{"compound": "LuAl₃O₆", "space_group": "R3, No. 146", "method": "DFT (PBEsol)", "ΔHf [eV/atom]": -3.25}
{"compound": "Sc₃GaC", "space_group": "Pm-3m, No. 221", "system": "keeping the Sc₃SnC lattice", "method": "DFT (PBE)", "remark": "doubtful", "density of states within about 0.2 eV of the Fermi energy [states/eV per atom]": 0.162}
{"compound": "SnCdSe₂", "space_group": "P4/mmm, No. 123", "method": "DFT (PBEsol)", "volume per atom [A^3/atom]": 24.1}
{"compound": "defect chalcopyrite CdGa₂Se₄", "system": "+1.5% (001) biaxial strain", "method": "PET-OMAD-S (machine-learned potential)", "volume per atom [A^3/atom]": 25.6, "observed": "unstrained CdGa2Se4 (I-4): volume = 25.28 Å³/atom (diffraction)"}
{"compound": "CdZn₃O₄", "space_group": "P1, No. 1", "method": "WC", "volume per atom [A^3/atom]": 12.8}
{"compound": "alpha-cristobalite-like CO₂", "system": "-1.2% (001) biaxial strain", "method": "r2SCAN meta-GGA", "me* [m_0]": 0.87}
{"compound": "YCuOS", "space_group": "Pmm2, No. 25", "system": "(001) plane strained biaxially by +2.4%, remaining dimensions unchanged", "method": "DFT (PBEsol)", "softest optical mode frequency at q = 0 (negative if unstable) [cm-1]": 85.79}
{"compound": "BaMg₁₄Ga", "space_group": "Amm2, No. 38", "system": "+0.5% (010) biaxial strain", "method": "DFT-LDA", "volume per atom [A^3/atom]": 23.3}
{"compound": "TaNbW2", "space_group": "P2/m", "system": "-2% uniaxial strain along [100]", "method": "PET-MAD-S 1.6 (machine-learned potential)", "volume per atom [A^3/atom]": 16.7}
{"compound": "WVO₄", "space_group": "Cmmm, No. 65", "method": "PW91", "net magnetization [μB per atom]": 0.35}
{"compound": "CuGaSn2O6", "space_group": "R3", "method": "SevenNet-0 (machine-learned potential)", "bulk modulus K [GPa]": 143}
{"compound": "Pt₂SSe₃", "space_group": "Pm, No. 6", "system": "Pm site ordering, fraction of unlike pairs = 33%", "method": "rev-vdW-DF2", "density of states within about 0.4 eV of the Fermi energy [states/eV per atom]": 0.284, "relative energy E_rel (reference: P2/m ordering) [meV per atom]": 1.907}
{"compound": "Ga₆N₅P", "space_group": "Cm, No. 8", "method": "MACE-MPA-0 (machine-learned potential)", "remark": "without LO-TO splitting", "maximum zone-center phonon frequency (no LO-TO splitting) [cm-1]": 553}
{"compound": "Bi4AsTe4I", "space_group": "C2/m", "system": "+1% biaxial strain in the (100) plane", "method": "PET-OMat-S+D3(BJ) (machine-learned potential)", "strain energy [meV per atom]": 0.898, "mean in-plane stress (negative in compression) [GPa]": 0.444}
{"compound": "SiO2", "space_group": "I41/amd", "method": "MACE-MPA-0+D3(BJ) (machine-learned potential)", "total energy with respect to the P3221 structure [meV per atom]": 185.4}
{"compound": "CsKSnCl₆", "space_group": "P4/nmm, No. 129", "method": "DFT (PBEsol)", "density [g/cm^3]": 3.201, "average nearest-neighbor distance ⟨dNN⟩ [Å]": 2.690, "lattice constant a [Å]": 7.191, "lattice parameter c [Å]": 10.10}